First-principles data

With evGW0 from r2SCAN, we obtain for Hg2GeTe4 (I-4) a minimum vertical QP gap in eigenvalue-only self-consistent GW with fixed W (evGW0) of 0.90 eV. When Hg2GeTe4 (I-4) is measured, the band gap is 0.4 eV (polycrystal, Goldsmid-Sharp estimate from the measured Seebeck maximum).
Calculations on orthorhombic Sc3GeS2 (#71) with r2SCAN+rVV10 yield an enthalpy of formation of -1.79 eV per atom.
Calculations on rhombohedral In3Se (#166) with r2SCAN+rVV10 yield an elongation of the equilibrium crystal shape of 1, a flatness of the equilibrium crystal shape of 1.06, a ⟨γ⟩_Wulff of 0.45 J/m², a formation energy of a 5 nm nanoparticle of -0.183 eV per atom and a Wulff shape sphericity Ψ of 0.94.
With r²SCAN, we obtain for cubic Sc16InGe7Se32 (#215) a shear modulus G of 9 GPa and a Young's modulus of 26 GPa.
Calculations on tetragonal Hf3Al2 (#127) with r²SCAN yield a volume per atom of 19.6 A^3/atom.
Calculations on Ag7CuZn16Ga8S32 (I-42m) with r2SCANh yield a calculated Eg^SOC of 2.54 eV, a mass density of 4.40 g cm⁻³ and an E_hull (compound itself excluded from the hull) of 10 meV per atom.
With r2SCAN+rVV10, we obtain for monoclinic BaBiAs2 (#12) an elongation of the equilibrium crystal shape of 1.03, a flatness of the equilibrium crystal shape of 1.322, a largest {hkl} Wulff area fraction of 24 %, a ⟨γ⟩_Wulff of 0.55 J/m², a formation energy of a 5 nm nanoparticle of -0.579 eV per atom and a Wulff shape sphericity Ψ of 0.93.
With r²SCAN, we obtain for Nb2Si (I4/mcm) a ⟨γ⟩_Wulff of 2.547 J/m², a flatness of the equilibrium crystal shape of 1.12, an elongation of the equilibrium crystal shape of 1, a Wulff shape sphericity Ψ of 0.97 and a formation energy of a 5 nm nanoparticle of -0.311 eV per atom.
Calculations on trigonal NaLa2Se3 (#164) with r2SCAN+rVV10 yield a bulk elastic modulus of 47 GPa.
With r2SCAN+U, we obtain for triclinic Ca8La8Co7PdNb8O48 (#1) a net magnetization of 0.04 μB per atom.
Calculations on Chevrel-phase Mo3S4 with r²SCAN yield a mass density of 5.11 g cm⁻³, an E_hull (compound itself excluded from the hull) of 51 meV per atom, a cohesive energy (E_coh) of 4.89 eV per atom and a total density of states (TDOS) at EF of 0.58 per eV per atom. Experimentally, Mo3S4 (R-3) has a density of 5.2 g/cm³ (X-ray density from lattice parameters).
Calculations on monoclinic Ba2W2N5(001) (#14) with r²SCAN yield a vacuum work function of 2.76 eV.
Calculations on chalcopyrite AgGaS2(211) (#122) with r²SCAN yield a surface energy per unit area of 0.56 J/m².
With r2SCAN+rVV10, we obtain for tetragonal AgCdInSe3(106) (#122) a surface energy per unit area of 0.51 J/m².
Calculations on Li2SnN2 (I-42d) with r²SCAN yield a shear modulus G of 50 GPa and a Young's modulus of 127 GPa.
Calculations on a native oxygen interstitial in rhombohedral GdScO2 (#166) with r²SCAN yield a lattice volume expansion due to a single oxygen interstitial of 1.4 Å3 and a Δμ_tot of the cell upon incorporation of a single O atom of 0.56 Bohr magnetons.
Calculations on rhombohedral Ni4Sb3Te5(11-23) (#146) (no spin) with r2SCAN+rVV10 yield a surface energy per unit area of 0.68 J/m².
With r²SCAN, we obtain for hexagonal ScPtIn(11-21) (#189) a surface energy per unit area of 1.24 J/m².
Calculations on orthorhombic MoCrP2 (#31) with r²SCAN yield a volume per atom of 14.1 A^3/atom.
Calculations on monoclinic La2Ni2O5(011) (#15) with the study of adsorption in HSE06+D4 (starting from r2SCAN's structures) yield an adsorption energy E_ads of OH calculated using HSE06 with the D4 dispersion correction of 0.18 eV.
With r2SCAN+rVV10, we obtain for TbBiTe3 (R3m) (remark: 4f moments left out) a net magnetization of 0.00 μB per atom.
With r2SCAN+rVV10, we obtain for CdSn2As2 (R-3m) a mass density of 6.85 g cm⁻³, an E_hull (compound itself excluded from the hull) of 40 meV per atom, a cohesive energy (E_coh) of 2.98 eV per atom and a total density of states (TDOS) at EF of 0.26 per eV per atom.
With r2SCAN+rVV10, we obtain for rhombohedral Y6TeO12(21-31) (#148) a surface energy per unit area of 1.36 J/m².
With r2SCAN+rVV10, we obtain for cubic ThTaN3(110) a surface energy per unit area of 0.84 J/m².
With r2SCAN+rVV10, we obtain for hexagonal Hf5Ge3 (#193) an enthalpy of formation of -0.77 eV per atom.
Calculations on triclinic Ba3Al3N5 (#2) with r2SCAN+rVV10 yield a shear modulus G of 47 GPa and a Young's modulus of 122 GPa.
Calculations on Bi8ScIn3Nb4O28 (P2/m) with HSE yield a calculated Eg^SOC of 2.57 eV, a mass density of 7.87 g cm⁻³ and an E_hull (compound itself excluded from the hull) of 52 meV per atom.
With r²SCAN, we obtain for Hf3Ta2Ge3 (P63/mcm) a net magnetization of 0.00 μB per atom.
With r2SCAN+rVV10, we obtain for orthorhombic Cd2ZnS3 (#36) a volume per atom of 22.9 A^3/atom.
Calculations on monoclinic Ca3Au4In7 (#12) with r²SCAN yield a shear modulus G of 25 GPa and a Young's modulus of 66 GPa.
With r2SCAN+rVV10, we obtain for chalcopyrite LiInSe2 a calculated Eg (direct) of 2.12 eV. Experimentally, LiInSe2 (Pna21) has a band gap of 2.85 eV.
With r2SCAN+rVV10, we obtain for orthorhombic Ba2In2O5 a net magnetization of 0.00 μB per atom.